GGA-PBEsol run on monoclinic SnPb4SSe4 in C2/m, (010) surface plane, 4.3 Å thick finished: valence band maximum below the vacuum level = 4.7 eV
WC run on PbS in P21/m, Sn substituting for Pb (6-fold site), 1 in 16 (remark: doubtful: it includes the strain energy of another functional's geometry) finished: energy of substitution = 0.2 eV
r²SCAN run on orthorhombic AuScBaTe3 in Cmcm, As_Te (3-fold site), 1 in every 18 substituted (remark: doubtful) finished: energy of substitution = 1.0 eV
OFR2 run on cubic CuAu3 in Pm-3m finished: average DOS within approximately ±0.4 eV of the Fermi level = 0.296 states/eV per atom
PET-OMat-S (machine-learned potential) run on tetragonal Bi2AuLa in P4/nmm, Ni_Au, 1 in every 8 substituted finished: energy of substitution = 0.7 eV
HISS+SOC run on triclinic CsHS2O7 in P-1, (001) surface plane, 8.6 Å thick finished: EA = 1.1 eV
r2SCAN+SOC run on 1T-HfTe2 in P-3m1, As substituting for Te, 1 in 18 (remark: doubtful: it includes the strain energy of another functional's geometry) finished: energy of substitution = 0.7 eV
HSE run on hexagonal Au2ScMg in P63/mmc, V_Mg^{0}, 32-atom simulation cell finished: average DOS within approximately ±0.4 eV of the Fermi level = 0.457 states/eV per atom
GGA-PBEsol run on LiTiP2O7 in P21 finished: theoretical largest gap near EF = 3.578 eV, theoretical gap between the highest occupied and lowest unoccupied levels = 0.126 eV
EV93 run on trigonal Ga2In2PSb3 in P3m1, (11-20) surface plane, 10.8 Å thick finished: EA = 3.4 eV
vdW-DF-cx run on ZnSnPSb in Cc (remark: doubtful: it includes the strain energy of another functional's geometry) finished: formation energy from the elements = -0.1 eV atom⁻¹
PET-OMat-S (machine-learned potential) run on tetragonal In2K3Br5 in I4/mmm finished: bulk modulus B = 15 GPa
MEAM (force field) run on CoNi4 in C2/m, (100) surface, 7.1 Å film finished: γ_surf = 2.0 J m⁻²
HSE06+D3 run on tetragonal BiSrSe2F in P4/nmm, 2D sheet, layer count 2 finished: valence band maximum below the vacuum level = 5.4 eV
r²SCAN run on Zr3Cr2N5 in C2/m, (100) surface, 17.5 Å film finished: γ_surf = 1.8 J m⁻²
GGA-PBEsol run on monoclinic TiHfSe4 in Pc (remark: doubtful: the gap is so narrow that the bands may be inverted) finished: average electron effective mass = 2.09 m0
DFT-LDA run on Pt2Ti, (010) surface slab, roughly 8 Å in thickness, outermost Pt sites occupied by Ag finished: average DOS within approximately ±0.2 eV of the Fermi level = 1.000 states/eV per atom, spin polarization ratio near the Fermi energy = 1.57 %, highest spin magnetic moment among all atomic sites = 0.337 Bohr magnetons
GGA-PBEsol run on orthorhombic NiRuTi2Ge2 in Pmn21 finished: average DOS within approximately ±0.4 eV of the Fermi level = 0.685 states/eV per atom
r²SCAN run on monoclinic Ni3PdPt4Ge8 in Cm finished: average DOS within approximately ±0.4 eV of the Fermi level = 0.282 states/eV per atom
GGA-PBEsol run on monoclinic Zn8Pd4La in C2/m, Cd_Zn (14-fold site), 1 in every 16 substituted finished: energy of substitution = 0.1 eV
HSE run on orthorhombic GaInN2 in Amm2 finished: theoretical largest gap near EF = 1.404 eV, theoretical gap between the highest occupied and lowest unoccupied levels = 1.404 eV; vs expt.: In0.5Ga0.5N (alloy, wurtzite, P63mc): band gap = 1.75 eV (film, 295 K, optical absorption)
r²SCAN run on tetragonal Ba2O in P4/nmm, (100) surface plane, 7.6 Å thick finished: γ_surf = 0.3 J m⁻²
r²SCAN run on orthorhombic Hf5Sb3 in Fmmm, V_Hf^{0} (11-fold site), 32-atom simulation cell finished: average DOS within approximately ±0.4 eV of the Fermi level = 0.507 states/eV per atom
r²SCAN run on orthorhombic Ga4PdPtSc2 in Amm2, (010) surface plane, 10.6 Å thick finished: average DOS within approximately ±0.2 eV of the Fermi level = 0.516 states/eV per atom
BEEF-vdW run on orthorhombic GaAgSr2 in Amm2, Ba_Sr (next to 4 Ag and 3 Ga), 1 in every 12 substituted (remark: doubtful: it includes the strain energy of another functional's geometry) finished: energy of substitution = 0.1 eV
HSE12 run on tetragonal Bi2Fe in I4/mcm, (101) surface plane, 10.9 Å thick (remark: doubtful: it includes the strain energy of another functional's geometry) finished: γ_surf = 0.3 J m⁻²
r²SCAN run on monoclinic Ga4Sb3As in Cm finished: calculated density = 5.472 g/cm³, nearest-neighbor distance averaged over all atoms = 2.562 Å, unit-cell parameter a = 15.81 Å, length of lattice vector b = 4.244 Å, lattice parameter c = 7.346 Å, β (conventional cell) = 117.7 degrees
HSE run on triclinic AuMgF5 in P-1 finished: theoretical gap between the highest occupied and lowest unoccupied levels = 4.464 eV
PET-OMat-S (machine-learned potential) run on PuCo2Si2 in Fmmm, neutral Si vacancy, 30-atom cell, from the pure elements finished: E_f = 3.6 eV
GGA-PBEsol run on YAlN2 in Pna21, (010) surface, 7.0 Å film finished: EA = 2.0 eV
HSE run on triclinic Ba5As2 in P-1, V_Ba^{0} (3-fold site), As-rich environment, 28 atoms per supercell (remark: doubtful: it includes the strain energy of another functional's geometry) finished: E_f = -0.3 eV
MACE-MPA-0 (machine-learned potential) run on orthorhombic Al2Re3Mn in Amm2 finished: polycrystalline shear modulus in the Voigt-Reuss-Hill approximation = 109.8 GPa, Young's modulus (Voigt–Reuss–Hill average) = 283.4 GPa, ω_max(Γ) of the simulation cell = 281.7 cm-1, excess enthalpy over a mechanical mixture of I4/mmm Mn2Al and I4/mmm Re2Al = 16.02 meV per atom, Poisson's ratio (Hill) = 0.290, longitudinal sound velocity vl (polycrystalline) = 5.278 km/s